titanium tantalum vanadium carbide (TiTa2VC2) (space group Pm) was studied in r²SCAN, where its lattice constant a equals 4.834 Å, its b-axis length equals 3.068 Å, its lattice constant c equals 5.197 Å, its ρ equals 10.48 g cm⁻³, its mean nearest-neighbour (NN) spacing equals 2.096 Å and its β (conventional cell) equals 94.69 degrees. Within GGA-PBEsol, Fe5Pt (space group Cmmm) is found to have a lattice constant a of 4.065 Å, a b-axis length of 8.758 Å, a lattice constant c of 4.064 Å, a ρ of 10.89 g cm⁻³ and a mean nearest-neighbour (NN) spacing of 2.471 Å. Within r²SCAN, argutite (GeO2) (biaxially strained by -1.5% in the (110) plane) is found to have a lattice constant a of 4.389 Å, a lattice constant c of 2.827 Å, a ρ of 6.381 g cm⁻³, a mean nearest-neighbour (NN) spacing of 1.860 Å, a minimum distance from Ge to its nearest neighbors of 1.852 Å and a longest center-to-vertex distance in the Ge coordination polyhedron of 1.915 Å. Measurements on unstrained GeO2 (rutile, P42/mnm) find a = 4.403, c = 2.866 Å. Measurements on unstrained GeO2 (tetragonal, P42/mnm) find a density of 6.3 g/cm³. Within GGA-PBEsol, the Pd-In compound PdIn2 (space group I4/mcm) is found to have a lattice constant a of 6.539 Å, a lattice constant c of 5.625 Å, a ρ of 9.282 g cm⁻³ and a mean nearest-neighbour (NN) spacing of 2.814 Å. GeAsSe (space group Pnna) (biaxially strained by +3% in the (001) plane) was studied in r2SCAN+D3(BJ), where its lattice constant a equals 5.234 Å, its b-axis length equals 10.49 Å, its lattice constant c equals 11.55 Å, its ρ equals 4.746 g cm⁻³, its mean nearest-neighbour (NN) spacing equals 2.407 Å and its minimum distance from Se to its nearest neighbors equals 2.372 Å. Experimentally, GeAsSe (Pnna) has a = 5.062, b = 10.117, c = 11.687 Å (diffraction, on the paper's own axes). Experimentally, unstrained GeAsSe (Pnna) has a density of 5.03 g/cm³ (X-ray density, X-ray diffraction). Within r²SCAN, chalcopyrite SnZnP2 (space group I-42d) (-3% [110] uniaxial strain) is found to have a lattice constant a of 5.567 Å, a lattice constant c of 11.48 Å, a ρ of 4.594 g cm⁻³, a mean nearest-neighbour (NN) spacing of 2.393 Å, a minimum distance from Zn to its nearest neighbors of 2.356 Å and a longest center-to-vertex distance in the Zn coordination polyhedron of 2.374 Å. Measurements on unstrained SnZnP2 (chalcopyrite, I-42d) find a = 5.652, c = 11.305 Å (298 K) and a density of 4.527 g/cm³ (X-ray). Sn2Pb2Se2STe (space group Cm) (biaxially strained by +3% in the (001) plane) was studied in HSE, where its lattice constant a equals 14.87 Å, its b-axis length equals 4.453 Å, its lattice constant c equals 7.339 Å, its ρ equals 6.690 g cm⁻³, its minimum distance from Pb to its nearest neighbors equals 2.882 Å and its longest center-to-vertex distance in the Pb coordination polyhedron equals 3.376 Å. Within r²SCAN, AlB2N2P (space group I-4m2) (-1.5% [001] uniaxial strain) is found to have a lattice constant a of 2.992 Å, a lattice constant c of 12.44 Å, a ρ of 3.207 g cm⁻³, a mean nearest-neighbour (NN) spacing of 1.771 Å, a minimum distance from B to its nearest neighbors of 1.719 Å and a longest center-to-vertex distance in the B coordination polyhedron of 1.901 Å. the Pt-Ni compound Pt7Ni2 (space group P-31m) was studied in r²SCAN, where its lattice constant a equals 4.766 Å, its lattice constant c equals 6.660 Å, its ρ equals 18.80 g cm⁻³, its mean nearest-neighbour (NN) spacing equals 2.663 Å, its minimum distance from Ni to its nearest neighbors equals 2.660 Å and its longest center-to-vertex distance in the Ni coordination polyhedron equals 2.751 Å. ScNi2In (space group Fm-3m) was studied in r²SCAN, where its lattice constant a equals 6.221 Å, its ρ equals 7.645 g cm⁻³ and its mean nearest-neighbour (NN) spacing equals 2.694 Å. Within r²SCAN, In4GaAs4Sb (space group I-4m2) (-0.75% biaxial strain in the (001) plane) is found to have a lattice constant a of 4.289 Å, a lattice constant c of 30.83 Å, a ρ of 5.566 g cm⁻³, a mean nearest-neighbour (NN) spacing of 2.617 Å, a minimum distance from Ga to its nearest neighbors of 2.518 Å and a longest center-to-vertex distance in the Ga coordination polyhedron of 2.518 Å. the Ru-Rh-Pt compound RuRh2Pt (space group I-4m2) was studied in r²SCAN, where its lattice constant a equals 3.816 Å, its lattice constant c equals 7.703 Å, its ρ equals 14.86 g cm⁻³, its mean nearest-neighbour (NN) spacing equals 2.698 Å, its minimum distance from Rh to its nearest neighbors equals 2.698 Å and its longest center-to-vertex distance in the Rh coordination polyhedron equals 2.711 Å.